r²SCAN+rVV10 run on isolated Mo adatom on Mo(110) with in-surface Si at a concentration of 1/4 ML (remark: the added element's arrangement is assumed) finished: shortest adatom–Si bond length at the global-minimum site = 2.40 Å, z_ad − z_top(clean) at the lowest-energy site = 1.42 Å, net atomic charge from Bader analysis at the most stable site = -0.18 e, abs(m_s) of the adatom from Hirshfeld partitioning, lowest-energy adsorption site = 0.00 Bohr magnetons
r²SCAN run on hexagonal YPd2Al (P63/mmc) finished: lattice parameter along the a axis = 4.345 Å, c = 9.160 Å; vs experimental value: a = 4.339, c = 9.105 Å (single crystal, single-crystal X-ray diffraction)
scalar-relativistic LDA run on isolated neutral Cu–Pb atom pair, zero of energy at infinitely separated atoms, lowest electronic state obtained (remark: not checked against measurements; lacks spin-orbit coupling, which matters here) finished: pair interaction energy at an interatomic distance of 1.6 Å = 10.20 eV, pair interaction energy at an interatomic distance of 1.8 Å = 2.031 eV, pair interaction energy at an interatomic distance of 2 Å = -1.297 eV, pair interaction energy at an interatomic distance of 2.2 Å = -2.529 eV
r²SCAN on HSE06 geometries run on 4H-SiC (P63mc), Cu on Si's site, 4H polytype, charge 0, spin 3/2, on the hexagonal site of Si, about C3v symmetry, nucleus: C with 4 Si at 1.88 to 1.90 Å, 4.77 Å from the atom with the most spin, mean of 3 alike (remark: in a test radical the isotropic part was over 25% off the all-electron value) finished: carbon-13 contact hyperfine coupling = 3.91 MHz, anisotropic ¹³C HFC A_aniso (A∥ = A_iso + 2A_aniso) = 1.17 MHz
rev-vdW-DF2 run on SiIOC(CH3)(CHC(CH3)(O)) adsorbed on Co/Si-terminated CoSi(100) (remark: close to its periodic image, so may depend on the cell's size) finished: minimum bond length from adsorbed-species carbon to surface cobalt = 2.05 Å, minimum bond length from adsorbed-species oxygen to surface silicon = 1.72 Å, minimum bond length from adsorbed-species silicon to surface cobalt = 2.21 Å, shortest adsorbate-surface Si-Si bond length = 2.61 Å, minimum bond length from adsorbed-species iodine to surface cobalt = 2.60 Å, minimum bond length from adsorbed-species iodine to surface silicon = 3.02 Å
HSE run on N dangling bond (backed by two Si) near the interface of SiO2 on Si3N4 (model 2), 5.1 Å from interface 1 on the amorphous Si3N4 side (remark: one site in one model; the glass itself may hold the carrier; this method missed its lab check; includes rebonding) finished: ε_vert(+1→0) − E_VBM(a-Si3N4) = 4.14 eV, lattice relaxation energy following the vertical +1 → 0 transition = 3.85 eV, ΔQ = (Σ m_i ΔR_i²)^½ between charge states +1 and 0 = 5.8 amu^½ Å
r²SCAN-D4/SMD//B3LYP-D4 run on aqueous Sn(OH)3-OSn(OH)3 + OH⁻ reaction (Sn–O cleavage, SnO2 cluster model), explicit solvation by 6 extra waters, 1 molar etchant, hydrolytic mechanism (remark: this method missed its lab check; in ωB97M-V/SMD it lies below a neighboring minimum, so is no barrier from that side; includes the metal's uptake of water; the metal may hold too few waters; forms with a further bridge, which can be much lower, were left out) finished: relative Gibbs free energy of the Sn–O cleavage TS at 25 °C (separated reactants = 0) = -136.7 kJ mol⁻¹
optB88-vdW//rev-vdW-DF2 run on the reaction WBr4* → WBr3* + Br* on Si-terminated tetragonal WSi2(112) (remark: this method puts whole depositions too far uphill; the surface itself rearranges) finished: ΔE_rxn (species adsorbed separately) = -1.94 eV